Computed values

* tetragonal TaP (tantalum phosphide) [I4_1md, tetragonal], +0.8% equibiaxial strain in (001): DFT-PBEsol computed band gap Eg 0.0 eV; vs measured: unstrained TaP (I41md): band gap 0 eV (metallic, no gap)
* RbO [Immm]: DFT-PBEsol (remark: without LO-TO splitting) maximum zone-center phonon frequency (no LO-TO splitting) 842 cm⁻¹; vs measured: highest zone-centre phonon 782 cm⁻¹ (powder, Raman)
* monoclinic SnSiO4 [P2/c, monoclinic]: PET-OMAD-S (machine-learned potential) V/N 10 Å³ per atom
* orthorhombic TaNb3CN [Imm2, orthorhombic]: DFT (r2SCAN) V/N 14 Å³ per atom
* tetragonal Ru-Pt-Ni compound Ru2PtNi [P4mm, tetragonal]: DFT-PBEsol bulk modulus B0 293 GPa
* Hf2TiS5Se [Cm], +1.5% uniaxial strain along [100]: HSE06+D3(BJ) (remark: without LO-TO splitting) maximum zone-center phonon frequency (no LO-TO splitting) 357 cm⁻¹
* orthorhombic Li2H4O2BrI [Pmm2, orthorhombic], +0.5% uniaxial strain parallel to [001]: DFT (LDA) (remark: without LO-TO splitting) maximum zone-center phonon frequency (no LO-TO splitting) 3312 cm⁻¹
* Ta4Pt [I4/m]: r2SCAN+SOC formation energy from the elements -0.3 eV atom⁻¹
* orthorhombic Pd-Sn-Bi compound PdSnBi2 [Cmmm, orthorhombic]: r2SCAN+SOC (remark: doubtful) ⟨vF⟩ 7.753 10⁵ m/s
* tetragonal Ba2Ca2As2O [I4/mmm, tetragonal]: SOGGA average electron effective mass 0.12 m0
* SnHfSi2O7 [C2]: AM05 computed band gap Eg 3.2 eV
* YScO4 [Cm], at 9 GPa: M06-SX computed Eg (direct) 6.260 eV
* ZnMoO4 [P2/c], -4.5% biaxial strain in the (100) plane: DFT (r2SCAN) (remark: without LO-TO splitting) maximum zone-center phonon frequency (no LO-TO splitting) 888 cm⁻¹; vs measured: unstrained ZnMoO4 (P2/c): highest zone-centre phonon 878 cm⁻¹ (powder, FT-Raman)
* orthorhombic Sn2HfSiO8 [Cmmm, orthorhombic]: PET-MAD-S 1.6+D3(BJ) (machine-learned potential) V/N 11 Å³ per atom
* monoclinic Cr-Ir compound CrIr3 [P2/m, monoclinic]: r2SCAN+rVV10 (remark: not the ground state) magnetic moment 0.0 μB/atom
* monoclinic Zr4CO3 [P2/m, monoclinic]: DFT (r2SCAN) average of the 6 shortest interatomic distances from the O site 2.332 Å
* Y6BiO12 [R-3]: vdW-DF2 density of electronic states g(E) within roughly 0.4 eV on either side of the Fermi level 0.587 states/eV per atom
* MnP-type vanadium monosulfide: AM05 density of electronic states g(E) within roughly 0.2 eV on either side of the Fermi level 0.900 states/eV per atom
* tetragonal zirconium gallium antimonide (Zr2GaSb3) [P-4m2, tetragonal]: SCAN (remark: doubtful: it includes the strain energy of another functional's geometry) formation energy from the elements -0.7 eV atom⁻¹
* rhombohedral lithium yttrium sulfide (LiYS2) [R3m, rhombohedral]: DFT-PBEsol frequency of the lowest Γ-point optical mode (negative values denote imaginary frequencies) 124.8 cm⁻¹, mean high-frequency relative permittivity 6.045, polarization-averaged long-wavelength refractive index 2.459, optical birefringence (extraordinary minus ordinary) -0.185
* cubic PdSiTe [F-43m, cubic], in the unit cell of PdGeTe: HISS+SOC density of electronic states g(E) within roughly 0.2 eV on either side of the Fermi level 0.099 states/eV per atom
* orthorhombic La-Ni-Zn compound La2NiZn [Amm2, orthorhombic], -1.5% equibiaxial strain in (001): DFT (r2SCAN) cell parameter a 4.495 Å, b-axis lattice constant 3.861 Å, length of lattice vector c 11.67 Å, crystal density 6.592 g/cm^3, average nearest-neighbor distance ⟨dNN⟩ 2.786 Å, minimum first-shell coordination distance d_min of Ni 2.615 Å
* trigonal magnesium cadmium sulfide (MgCd2S3) [P3m1, trigonal], +2.4% equibiaxial strain in (0001): DFT-PBEsol frequency of the lowest Γ-point optical mode (negative values denote imaginary frequencies) 41.95 cm⁻¹, average lattice thermal conductivity at 300 K 10.61 W/(m K), κL (⊥ c, 300 K) 12.00 W/(m K), lattice thermal conductivity κL along c at 300 K 7.837 W/(m K), direction-averaged lattice contribution to the thermal conductivity at 300 K with every element isotopically pure 10.96 W/(m K)
* tetragonal In-Sc-Ti-Ag compound In2Sc5TiAg4 [I4/mmm, tetragonal]: HISS computed band gap Eg 0.0 eV